DFT results

Q: What does GW (G0W0@HSE06) give for AgAsO<sub>3</sub> [#12]?
A: The computed band gap is 2.60 eV.

Task: estimate the HISS+SOC result for α-GeTe [R3m] (+2.25% shear strain between [0001] and [1-100]).
Answer: computed band gap 0.65 eV
Experiment gives unstrained GeTe (distorted rock salt, R3m) a band gap of 0.6 eV.

Task: estimate the CAM-B3LYP result for In<sub>2</sub>Al<sub>3</sub>P<sub>2</sub>Sb<sub>3</sub> [#160] (at 0.5 GPa).
Answer: computed band gap 2.94 eV

Q: What does HSE06 hybrid DFT give for Mg<sub>2</sub>WAu<sub>3</sub> [#123]?
A: The computed band gap is 0.00 eV.

Task: estimate the HSE06 hybrid DFT result for InAl<sub>3</sub>P<sub>3</sub>Sb [#25] (+3% biaxial strain in the (001) plane, other dimensions held).
Answer: computed band gap 1.56 eV

Task: estimate the AK13 result for In<sub>2</sub>BiP [#115].
Answer: computed band gap 0.00 eV

Q: What does DFT-LDA give for PbYAgS2Se [Cmcm]?
A: The computed band gap is 1.13 eV.

Q: What does r2SCAN meta-GGA give for KNbO<sub>3</sub> [#99] (+2% uniaxial strain along [001], other dimensions held)?
A: The computed band gap is 2.00 eV.

Q: What does HSE06 hybrid DFT give for TlBi [#123]?
A: The computed band gap is 0.00 eV.

Q: What does HSE06+D3 give for YTeBr [Pmmn] (+2% biaxial strain in the (001) plane, other dimensions held)?
A: The computed band gap is 2.22 eV.

Q: What does HSE06 hybrid DFT give for RuAuO<sub>3</sub> [#47]?
A: The computed band gap is 0.00 eV.

Q: What does r2SCAN+D3(BJ) give for ZrSn<sub>2</sub>S<sub>3</sub>Se<sub>3</sub> [#156] (-0.5% biaxial strain in the (0001) plane)?
A: The computed band gap is 0.72 eV.

Q: What does r2SCAN+D4 give for LiCu2SbS4 [I-42m]?
A: The computed band gap is 0.42 eV.

Q: What does B3LYP give for AgCdGaSe<sub>3</sub> [#8]?
A: The computed band gap is 1.05 eV.

Q: What does HSE06 hybrid DFT give for ZnO [#108] (-3% biaxial strain in the (110) plane)?
A: The computed band gap is 2.72 eV.
As measured, unstrained ZnO (P63mc) has a band gap of 3.24 eV (powder, diffuse reflectance).

Task: estimate the PBE0-1/3 result for C40 CrSi2 [P6222] (-3.6% uniaxial strain along [0001]).
Answer: computed band gap 2.69 eV
In the lab, unstrained CrSi2 (P6222) shows a band gap of 0.35 eV.

Task: estimate the r2SCAN+SOC result for ZrMo<sub>2</sub>C [#65] (on the lattice of ZrTa2C).
Answer: computed band gap 0.00 eV

Task: estimate the r2SCAN meta-GGA result for ScIrAg<sub>6</sub> [#225].
Answer: computed band gap 0.00 eV

Q: What does WC give for HgO<sub>2</sub> [#205] (at 15 GPa)?
A: The computed band gap is 0.00 eV.

Task: estimate the HSE06 hybrid DFT result for BaBTe3 [P1].
Answer: computed band gap 1.30 eV

Q: What does DD-RSH-CAM give for Sc<sub>4</sub>La<sub>3</sub>GaO<sub>12</sub> [#2]?
A: The computed band gap is 5.71 eV.

Q: What does DFT-LDA give for Pt<sub>2</sub>InF<sub>8</sub> [#12] (+3% biaxial strain in the (010) plane, other dimensions held)?
A: The computed band gap is 0.00 eV.

Task: estimate the HSE06 hybrid DFT result for Cu<sub>5</sub>Si [#189] (-2% uniaxial strain along [11-20]).
Answer: computed band gap 0.00 eV

Task: estimate the r2SCAN meta-GGA result for Rb3KSe2 [P-4m2].
Answer: computed band gap 2.20 eV

Q: What does r2SCAN-L give for BAl<sub>2</sub>As<sub>3</sub> [#156]?
A: The computed band gap is 0.57 eV.

Task: estimate the GGA-PBEsol result for FeNi5 [Cmmm].
Answer: computed band gap 0.00 eV

Q: What does HSE06 hybrid DFT give for LaAuS<sub>2</sub> [#166]?
A: The computed band gap is 3.20 eV.

Task: estimate the HSE06 hybrid DFT result for Fr2PIBr4 [I4mm].
Answer: computed band gap 3.14 eV

Task: estimate the mBEEF result for NbCoNiAl [F-43m] (at 3 GPa).
Answer: computed band gap 0.00 eV

Q: What does WC give for TiSi<sub>2</sub>O<sub>6</sub> [#162]?
A: The computed band gap is 2.15 eV.

Task: estimate the TASK result for Mg<sub>5</sub>ZnO<sub>6</sub> [#187].
Answer: computed band gap 4.47 eV

Q: What does DFT-LDA give for Rb<sub>2</sub>TlKH<sub>4</sub> [#65] (on the lattice of CsRb2KH4)?
A: The computed band gap is 1.09 eV.